Calculated properties

DFT (LDA) gives CaCoGa6 (P4/mmm) a density of states within about 0.2 eV of the Fermi level of 0.396 states/eV per atom. DFT (r2SCAN) gives CdI3 (C2) an energy of formation of -0.71 eV per atom. hybrid DFT (HSE06) predicts that AuFeGa2Rh4 (P4/mmm) has a theoretical band gap of 0.00 eV. rev-vdW-DF2 gives LaZn2GaAl (Imm2) a theoretical band gap of 0.00 eV. HSE12s+SOC gives Al3Au5 (Cmmm) (using the Pt5Al3 cell parameters) a theoretical band gap of 0.00 eV. GLLB-SC gives β-lithium orthotantalate (ε_[100] = -3%, uniaxial) a theoretical band gap of 7.40 eV. As measured, unstrained Li3TaO4 (C2/c) has a smallest direct gap of 4.85 eV (diffuse reflectance). r2SCAN+D3(BJ) gives niobium(V) oxide (Nb2O5) (P-1) (at a pressure of 8 GPa) a theoretical smallest direct gap of 2.705 eV. Experiment gives Nb2O5 (orthorhombic, Pbam) at ambient pressure a band gap of 3.5 eV. r2SCAN+rVV10 predicts that K2O6TiZr (Cm) (ε_[100] = +0.8%, uniaxial) has a volume of 13.3 Å³ per atom. DFT (r2SCAN) gives Ba3O10SrTi4 (I4/mmm) an elastic constant C13 of 49.04 GPa, an elastic constant C33 of 119.4 GPa, an elastic constant C44 of 75.19 GPa, a largest spin moment on one atom of 0.215 μB, a Poisson's ratio (Hill average) of 0.195 and a longitudinal speed of sound in a polycrystal of 6.156 km/s. hybrid DFT (HSE06) predicts that As2Mg2O8Pb (R-3) (using the BaMg2As2O8 cell parameters) has a theoretical smallest direct gap of 5.088 eV. DFT (r2SCAN) gives GeS2Se2Zn3 (Cmmm) a volume of 18.3 Å³ per atom. HSE06+BSE gives ClFH8N2 (F-43m) a binding energy of the lowest direct exciton of 1.032 eV, an energy of the lowest bright exciton of 6.061 eV and a refractive index at 589 nm with excitons of 1.667. hybrid DFT (HSE06) gives Ti5Sb (Cmmm) (remark: doubtful: it includes the strain energy of another functional's geometry) an energy of formation of -0.27 eV per atom. DFT (PBEsol) predicts that ordered Nb0.75Ta0.25Co (P4/mmm) has a density of states within about 0.2 eV of the Fermi level of 0.965 states/eV per atom and a largest spin moment on one atom of 1.418 μB. MACE-MPA-0 (machine-learned potential) gives hexagonal Re2U (ε_[0001] = +2%, uniaxial) an energy relative to the unstrained cell of 4.575 meV/atom and a uniaxial stress, positive in tension of 3.962 GPa. DFT (LDA) gives Ag5Al2Ca2 (P4/mmm) (remark: doubtful) a density of states within about 0.2 eV of the Fermi level of 0.450 states/eV per atom. r2SCAN+rVV10 predicts that Cu2MoSe4 (Aem2) has an energy of formation of -0.17 eV per atom. hybrid DFT (HSE06) predicts that Cu2Ni (Cmcm) has a density of states within about 0.2 eV of the Fermi level of 0.242 states/eV per atom, a shear modulus (Hill average) of 60.57 GPa, a Young's modulus (Hill average) of 160.6 GPa, a Poisson's ratio (Hill average) of 0.326, a longitudinal speed of sound in a polycrystal of 5.095 km/s and a transverse speed of sound in a polycrystal of 2.591 km/s. DFT (r2SCAN) gives InAl3As4 (I4/mmm) a volume of 19.5 Å³ per atom. r2SCAN0 gives InLaNa2Se4 (P2/m) a theoretical smallest direct gap of 2.349 eV. LAK gives Cs2AgPbBr5Cl (I4mm) a theoretical band gap of 0.00 eV. DFT (PBEsol) predicts that HfNi3Si4 (Pm) has an energy of formation of -0.51 eV per atom. DFT (PBEsol) predicts that CuMnRbTe2 (I-4m2) has an energy of formation of -0.40 eV per atom. vdW-DF-C09 gives Hg4MgSTe4 (I-4m2) a volume of 32.6 Å³ per atom.